formula; space group; method; result; experiment
marcasite-type ruthenium diantimonide; -; r2SCAN meta-GGA; "unit-cell parameter a 5.982 Å; cell parameter along the b axis 6.716 Å; c-axis lattice parameter 3.217 Å"; a = 5.951, b = 6.674, c = 3.179 Å (diffraction, on the paper's own axes)
NaBO2; R-3c; GGA-PBEsol; "unit-cell parameter a 11.906 Å; c-axis lattice parameter 6.375 Å"; a = 11.94, c = 6.49 Å
Mo2BC; Cmcm; r2SCAN+rVV10; "unit-cell parameter a 3.093 Å; cell parameter along the b axis 17.378 Å; c-axis lattice parameter 3.060 Å"; -
B2 cobalt aluminide; -; r2SCAN meta-GGA; unit-cell parameter a 2.834 Å; a = 2.857 Å (CsCl type)
cubic Pt₃Li₂B; P4₃32; r2SCANh; unit-cell parameter a 6.774 Å; a = 6.755 Å (filled β-Mn type)
Ta2AlC MAX phase; P63/mmc; LAK; "unit-cell parameter a 3.093 Å; c-axis lattice parameter 14.012 Å"; a = 3.079, c = 13.854 Å (polycrystal, experiment)
C15 LaRh2; Fd-3m; revPBE+D3; unit-cell parameter a 7.569 Å; a = 7.646 Å (C15, X-ray diffraction)
NaCl-type barium selenide; -; PBE+D3; unit-cell parameter a 6.578 Å; a = 6.6 Å
tetragonal CoLaGe₃; I4mm; BLYP; "unit-cell parameter a 4.464 Å; c-axis lattice parameter 10.155 Å"; a = 4.351, c = 9.872 Å (tetragonal BaNiSn3 type, 300 K, powder X-ray diffraction)
Ba3NiTa2O9; P-3m1; r2SCAN+D3; "unit-cell parameter a 5.740 Å; c-axis lattice parameter 7.062 Å"; a = 5.755, c = 7.075 Å (diffraction)
monoclinic zinc tungstate; -; r2SCAN0; "unit-cell parameter a 4.661 Å; cell parameter along the b axis 5.692 Å; c-axis lattice parameter 4.886 Å; β 90.59 °"; a = 4.68, b = 5.712, c = 4.933 Å (wolframite, powder x-ray diffraction, on the paper's own axes)
rhombohedral cadmium chloride; R-3m; GGA-PBE; "unit-cell parameter a 3.908 Å; c-axis lattice parameter 20.217 Å"; a = 3.86, c = 17.5 Å (C19)
ErAG (erbium aluminum garnet); -; r2SCAN0; unit-cell parameter a 11.868 Å; a = 11.962 Å (garnet)
orthorhombic InGdBa₂Te₅; Cmc2₁; r2SCAN meta-GGA; "unit-cell parameter a 4.581 Å; cell parameter along the b axis 20.519 Å; c-axis lattice parameter 14.320 Å"; a = 4.501 Å (153 K, X-ray diffraction, on the paper's own axes)
orthorhombic AuLa; Pnma; BEEF-vdW; "unit-cell parameter a 7.627 Å; cell parameter along the b axis 4.986 Å; c-axis lattice parameter 6.025 Å"; a = 7.605 Å (single crystal, 295 K, single-crystal X-ray diffraction, on the paper's own axes)
rhombohedral thallium bismuth sulfide; R-3m; r2SCAN meta-GGA; "unit-cell parameter a 4.121 Å; c-axis lattice parameter 22.289 Å"; a = 4.104, c = 21.872 Å (295 K, diffraction)